{"formula": "Cs2PuCl6", "sg": "P-3m1", "case": "+2.4% biaxial strain in the (11-20) plane", "xc": "PBE0", "largest spin moment on one atom [μB]": 4.240}
{"formula": "ordered Na1.75Li0.25O", "sg": "Imm2", "xc": "HISS", "volume [Å³/atom]": 15.1}
{"formula": "Cu4AlGaS6", "sg": "Cm", "xc": "HSE06", "volume [Å³/atom]": 18.5}
{"formula": "NiSe2", "sg": "P-3m1", "xc": "r2SCAN+D3(BJ)", "volume [Å³/atom]": 17.9, "experiment": "NiSe2 (Pa-3): volume = 17.67 Å³/atom (diffraction)"}
{"formula": "BeZnPbTe3", "sg": "Cc", "xc": "HSE06", "volume [Å³/atom]": 30.3}
{"formula": "K4OCl2", "sg": "I4/mmm", "xc": "HSE06", "calculated smallest direct gap [eV]": 2.181}
{"formula": "Ti2ZnN", "sg": "P6_3/mmc", "xc": "r2SCAN+rVV10", "volume [Å³/atom]": 12.9}
{"formula": "Ti2MoGa2", "sg": "C2/m", "xc": "MS0", "density of states within about 0.2 eV of the Fermi level [states/eV per atom]": 0.615}
{"formula": "CuAgGeS2Te", "sg": "P1", "xc": "HSE06", "calculated band gap [eV]": 1.18}
{"formula": "Sc2NiAs", "sg": "Amm2", "xc": "r²SCAN", "lattice constant a [Å]": 3.836, "lattice constant b [Å]": 3.705, "lattice constant c [Å]": 9.938, "density [g/cm³]": 5.256, "mean distance to the nearest neighbour [Å]": 2.596, "shortest distance from Sc to its first shell of neighbours [Å]": 2.688}
{"formula": "Mn3Co", "sg": "Pm-3m", "xc": "LAK", "remark": "doubtful: a missing or small moment may come from starting with too little spin, or none", "formation energy [eV/atom]": 1.00}
{"formula": "Cu2CdSiSe4", "sg": "Pmn21", "case": "+1% uniaxial strain along [010]", "xc": "SevenNet-l3i5 (machine-learned potential)", "remark": "without LO-TO splitting", "highest zone-center phonon frequency [cm-1]": 386}
{"formula": "ordered Cs0.25Rb0.25Li0.5I", "sg": "Imm2", "xc": "r2SCAN+D3(BJ)-ATM", "remark": "doubtful: it includes the strain energy of another functional's geometry", "energy of mixing from CsLiI2 and RbLiI2 in the Immm structure [meV/atom]": 2.711}
{"formula": "Cu2ZnSiS4", "sg": "Pmn21", "case": "-1.5% biaxial strain in the (001) plane", "xc": "PBEsol", "calculated smallest direct gap [eV]": 1.450, "experiment": "unstrained Cu2ZnSiS4 (wurtz-stannite, Pmn21): smallest direct gap = 3.32 eV (300 K)"}
{"formula": "Lu2S3", "sg": "C2/c", "xc": "HSE06", "calculated band gap [eV]": 2.61, "experiment": "Lu2S3 (corundum, R-3c): band gap = 3.18 eV"}
{"formula": "PdInO2", "sg": "P6_3/mmc", "xc": "MS2", "density of states within about 0.2 eV of the Fermi level [states/eV per atom]": 0.124}
{"formula": "Mg3TaN3", "sg": "Cmcm", "xc": "MACE-MPA-0 (machine-learned potential)", "remark": "doubtful: the cell is unstable against strain in DFT", "shear modulus (Hill average) [GPa]": 44.82, "Young's modulus (Hill average) [GPa]": 117.6, "Poisson's ratio (Hill average)": 0.311, "longitudinal speed of sound in a polycrystal [km/s]": 5.525, "transverse speed of sound in a polycrystal [km/s]": 2.891, "elastic Debye temperature [K]": 408.6}
{"formula": "Li2YAlSeS3", "sg": "Pm", "xc": "vdW-DF-cx", "formation energy [eV/atom]": -1.66}
{"formula": "Y4AuZn", "sg": "P4/mmm", "xc": "r²SCAN", "density of states within about 0.2 eV of the Fermi level [states/eV per atom]": 1.292}
{"formula": "PbCr2I6", "sg": "C2/m", "xc": "HSE06", "net magnetic moment [μB/atom]": 0.89}
{"formula": "MnMo3Co4", "sg": "I4/mmm", "xc": "PBEsol", "bulk modulus [GPa]": 268}
{"formula": "In2PSb", "sg": "Pmc21", "xc": "PBEsol", "lowest optical phonon at the zone centre (negative if imaginary) [cm⁻¹]": 33.29}
{"formula": "InFeB2O6", "sg": "R-3", "case": "+1% uniaxial strain along [11-20]", "xc": "r²SCAN", "remark": "not the ground state", "volume [Å³/atom]": 9.8}
{"formula": "Al6AsP2Sb3", "sg": "C2/m", "xc": "HSE06", "formation energy [eV/atom]": -0.15}
{"formula": "Nb2MoAu", "sg": "P4/mmm", "xc": "r²SCAN", "density of states within about 0.2 eV of the Fermi level [states/eV per atom]": 0.839, "mean Fermi velocity [10⁵ m/s]": 3.789, "Drude plasma energy (mean over directions) [eV]": 5.047, "Drude plasma energy (in the basal plane) [eV]": 4.929, "Drude plasma energy (along c) [eV]": 5.276, "resistivity times mean free path, ρλ (mean over directions) [10⁻¹⁶ Ω m²]": 9.045}
{"formula": "Sc2ZrN", "sg": "Immm", "xc": "PBEsol", "calculated band gap [eV]": 0.00}
{"formula": "ThCr2Si2-type SrRh2As2", "xc": "HSE12s", "calculated band gap [eV]": 0.00}
{"formula": "Au2HgPbTe4", "sg": "I-42m", "xc": "r2SCAN+SOC", "volume [Å³/atom]": 34.0}
{"formula": "Hf2PdAu3", "sg": "P4mm", "xc": "PET-OMAD-S (machine-learned potential)", "elastic constant C44 [GPa]": 70.00, "Poisson's ratio (Hill average)": 0.353}
{"formula": "BaIn2PbO6", "sg": "R-3", "xc": "MACE-MPA-0 (machine-learned potential)", "lowest optical phonon at the zone centre (negative if imaginary) [cm⁻¹]": 54.20}
{"formula": "Mg2ScAl3O8", "sg": "R-3m", "xc": "PBEsol", "transverse speed of sound in a polycrystal [km/s]": 5.041, "elastic Debye temperature [K]": 773.9}
{"formula": "Nb2W5", "sg": "R-3m", "case": "+1% biaxial strain in the (0001) plane, other dimensions held", "xc": "vdW-DF3-opt2", "density of states within about 0.2 eV of the Fermi level [states/eV per atom]": 0.404, "energy relative to the unstrained cell [meV/atom]": 5.035, "mean in-plane stress, positive in tension [GPa]": 5.871}